Calculated properties

formula & symmetry & system & theory & remark & result & observed \\
\hline
Ca$_2$BeAs$_2$ & Ibam & temperature: 300, grain: 50 & Boltzmann equation in PET-MAD, on a structure that the potential relaxed and DFT didn't & - & Tr(κ$_L$)/3 at room temperature (BTE, ML interatomic potential) 4.17 W m-1 K-1; lattice thermal conductivity (LTC) along the highest-LTC direction, MLFF-based BTE, 300 K 4.49 W m-1 K-1; MLIP-BTE phonon thermal conductivity at room temperature, minimised over all directions 3.60 W m-1 K-1; lattice thermal conductivity anisotropy ratio κ$_{max}$/κ$_{min}$ at room temperature (BTE, machine-learned potential) 1.25; directionally averaged lattice thermal conductivity κ$_L$ of the isotopically pure crystal at room temperature from the phonon BTE with an ML potential 4.22 W m-1 K-1; phonon ⟨Γ/ω⟩ at room temperature (MLIP, BTE) 1.0 % & - \\
KNa$_2$CuO$_2$ & C2/m & - & r²SCAN+rVV10 & - & cell volume per atom 15.8 Å^3/atom & - \\
Rb$_3$KPd$_2$O$_4$ & C2 & - & DFT-r2SCAN & - & highest Γ-point phonon frequency without LO–TO splitting 512 cm⁻¹; ν (strongest IR line) 442 cm⁻¹; strength of the most intense infrared absorption line normalised to the summed strength of all lines 64 %; maximum IR mode intensity 2518 km/mol per formula unit; ΣI_IR/V (all modes) 22.63 km/mol per Å³ & - \\
PbBiO$_2$I & Cmcm & - & DFT-r2SCAN & - & formation energy per atom -1.23 eV/atom & - \\
TlAuTe & P2$_1$3 & - & DFT-r2SCAN & - & electronic dielectric constant 17.98; frequency of the lowest Γ-point optical mode 11 cm⁻¹; highest Γ-point phonon frequency including LO–TO splitting 135 cm⁻¹; mean polar phonon frequency 36 cm⁻¹ & - \\
Ag$_3$In$_3$Te$_4$I$_4$ & P-4 & - & r²SCAN+rVV10 & - & electron band mass 0.19 m_0 & - \\
ErCd2Ga & Cmcm & - & DFT-r2SCAN & - & calculated density 8.89 g cm⁻³; N(E$_F$) 0.327 per eV per atom & - \\
K$_4$Pt$_3$ & R-3m & - & r²SCAN+rVV10 & - & net magnetic moment μ 0.00 μB per atom & - \\
LuAlF6 & R-3 & gap: HSE06, wavelength: 589, thickness: 500 & DFT-r2SCAN & - & theoretical Kane energy at the minimum direct band gap 1.33 eV & - \\
MgCu$_2$Si & P6$_3$/mmc & - & DFT-r2SCAN & - & width of the photon-energy range with indefinite permittivity 0.00 eV; C* (CIE L*C*h) 2; lightness in CIE L*a*b* colour space 77; CIELAB red–green component -1; CIE b* 1; minimum ħω_p over polarizations 4.64 eV & - \\
Sc$_2$PbC MAX phase & - & - & r²SCAN with the coupling to phonons & - & r2SCAN Sommerfeld coefficient 7.35 mJ/(mol K²) & - \\
VO2(ClO2) & Cc & - & r²SCAN, of the electrons alone, at long wavelengths & - & birefringence Δn 0.667; real part of the refractive index 2.101 & - \\
Li$_3$Pd$_4$Pb & P4/mmm & wavelength: 633, thickness: 10 & DFT-r2SCAN & - & C* (CIE L*C*h) 5; integrated solar absorptance A$_{sol}$ of an optically flat surface 31 %; luminous transmittance in daylight (10 nm film) 33 %; width of the photon-energy range with indefinite permittivity 0.00 eV; polarised reflectance contrast ΔR at 633 nm 8 points & - \\
SrCaHg$_2$ & P4/mmm & nonmagnetic calculation & DFT-r2SCAN & - & formation energy per atom -0.59 eV/atom & - \\
Ca3WO6 & P21/c & - & G0W0 with spin-orbit coupling & - & theoretical E$_g$ 5.20 eV & band gap = 3.6 eV (powder, diffuse reflectance) \\
Ca$_2$IrH$_6$ & Fm-3m & - & DFT-PBEsol & - & 300 K nanowire resistivity for a square cross section 8 nm on a side 48.1 μΩ-cm & - \\
B2 KI & - & - & r²SCAN+rVV10 & - & calculated density 3.62 g cm⁻³; formation energy with respect to competing phases 41 meV/atom; cohesive energy 2.84 eV/atom & KI (Fm-3m): cohesive energy = 125.1 kcal/mol; KI (cubic, Fm-3m): density = 3.13 g/cm³ (specific gravity) \\
AgCuHgI2Br2 & C2 & - & r²SCAN+rVV10 & - & formation energy per atom -0.34 eV/atom & - \\
ZnF$_2$ & I4/m & - & DFT-r2SCAN & - & calculated density 4.03 g cm⁻³; formation energy with respect to competing phases 51 meV/atom; cohesive energy 3.62 eV/atom & ZnF2 (P42/mnm): density = 4.95 g/cm³ (298 K), cohesive energy = 3.63 eV per atom (heats of formation) \\
Mg3Cd2N & P-3m1 & - & DFT-r2SCAN & - & cell volume per atom 18.1 Å^3/atom & - \\
K2Si4O9 & P63/m & - & DFT-r2SCAN & - & calculated density 3.08 g cm⁻³; formation energy with respect to competing phases -6 meV/atom; cohesive energy 5.90 eV/atom & K2Si4O9 (phase not stated): density = 2.335 g/cm³ \\
PtAsS & P2$_1$3 & - & DFT-r2SCAN & - & width of the photon-energy range with indefinite permittivity 0.00 eV; C* (CIE L*C*h) 8; lightness in CIE L*a*b* colour space 66; CIELAB red–green component -6; CIE b* -6; minimum ħω_p over polarizations 3.15 eV & - \\
CuGa$_2$Si$_2$As$_5$ & P1 & - & DFT-HSE06 & - & cell volume per atom 21.5 Å^3/atom & - \\
Li$_2$HfI$_6$ & R-3 & - & DFT-r2SCAN & - & electronic part of the relative permittivity at the r²SCAN level 4.57 & - \\
Cs$_2$Bi$_2$GeTe$_5$ & R3m & - & r²SCAN+rVV10 & - & static k value 81.5 & - \\
CsInO$_2$ & Pna2$_1$ & - & DD-r²SCANH with spin-orbit coupling & - & E$_g$^dir − E$_g$ (DD-r2SCANH) 0.00 eV & - \\
GaAlV$_2$O$_8$ & Cm & - & DFT-PBE & - & calculated density 3.95 g cm⁻³; formation energy with respect to competing phases 38 meV/atom; cohesive energy 5.82 eV/atom & - \\
K$_3$Ta(O$_2$)$_4$ & I-42m & - & DFT-r2SCAN & - & cell volume per atom 15.0 Å^3/atom & - \\
Hf$_3$Ta$_2$Ga$_3$H & P6$_3$/mcm & - & DFT-PBEsol & - & mean linear thermal expansion coefficient at room temperature (full QHA, PBEsol) 9.7 ×10⁻⁶ K⁻¹; PBEsol percentage of the other modes' thermal expansion cancelled at room temperature by phonons that stiffen on expansion 0.0 % & - \\
LaTcSiH & P4/nmm & - & DFT-r2SCAN & the magnetic order is undecided & net magnetic moment μ 0.23 μB per atom & - \\
LiSrAs & P-6m2 & - & r²SCAN, of the electrons alone, at long wavelengths & - & real part of the refractive index 2.753; birefringence Δn 0.271 & - \\
CdSiTeO$_6$ & P312 & - & DFT-HSE06 & - & net magnetic moment μ 0.00 μB per atom & - \\